DFT results

Calculations on SbAlO3 [Pm-3m, #221] with GW (G0W0 from HSE06) yield a calculated Eg (direct) of 1.897 eV.
Calculations on Sc2RhZn3 [R-3m, #166] with DFT-PBEsol yield a mean atomic volume of 15.9 Å³/atom.
Calculations on A15 V3Ge with DFT-PBEsol (remark: without LO-TO splitting) yield a maximum zone-center phonon frequency (no LO-TO splitting) of 279 1/cm.
Calculations on ReRh2 [Cmcm, #63] (+2% (010) biaxial strain, out-of-plane dimension fixed) with DFT-HSE06 yield a calculated energy band gap of 0.00 eV.
With SevenNet-l3i5 (machine-learned potential), we obtain for Hf3CB2 [I4/mmm, #139] a ΔEf of -0.62 eV/atom.
With DFT-r2SCAN, we obtain for Ca4H6BrCl [C2/m] a static dielectric constant of 13.4.
Calculations on Ag2CdGeS2Se2 [Fmm2, #42] (same cell size and shape as Ag2CdSiS2Se2) with BEEF-vdW yield a calculated energy band gap of 0.17 eV.
With DFT-PBEsol, we obtain for Pd (palladium) [Fm-3m, #225] (biaxial ε∥ = +1.5%, (111) plane) a ρph(300 K) in the ab plane of 8.716 μΩ·cm, a phonon-limited resistivity along the c axis at room temperature of 7.827 μΩ·cm, a λ of 0.353 and an electron mean free path at room temperature of 7.319 nm. Experiment gives unstrained Pd (Fm-3m) a resistivity of 11 μΩ cm (293 K) and a resistivity of 10.8 μΩ cm (293 K).
With DFT-PBEsol, we obtain for CdO (cadmium oxide) [I4/m, #87] a mean atomic volume of 19.1 Å³/atom. Experimentally, CdO (Fm-3m) has a volume of 12.94 Å³/atom (diffraction).
Calculations on PbTiAlSnO6 [Pm, #6] with OFR2 yield a ΔEf of -2.21 eV/atom.
With DFT-r2SCAN, we obtain for Ni2CuAl3 [P2/m, #10] an average DOS within approximately ±0.4 eV of the Fermi level of 0.293 states/eV per atom.
With DFT-HSE06, we obtain for NaBiHf2O6 [Imm2, #44] a calculated energy band gap of 4.18 eV.
Calculations on AuBiS2 [R-3m, #166] with PET-OMAD-S (machine-learned potential) yield a lowest Γ-point phonon frequency excluding acoustic modes (imaginary reported as negative) of 44.89 1/cm.
Calculations on Cs3RbAu2P2 [Pm, #6] (biaxial ε∥ = +3%, (001) plane) with r²SCAN0 yield a calculated Eg (direct) of 2.309 eV.
Calculations on CdMgS2 [Pmn21] (-1.2% uniaxial strain along [001]) with r²SCAN+D3(BJ)-ATM (remark: without LO-TO splitting) yield a maximum zone-center phonon frequency (no LO-TO splitting) of 359 1/cm.
Calculations on Ag3PS4 (silver thiophosphate) [P-43m, #215] (biaxial ε∥ = +0.5%, (111) plane) with SOGGA11 (remark: without LO-TO splitting) yield a maximum zone-center phonon frequency (no LO-TO splitting) of 437 1/cm.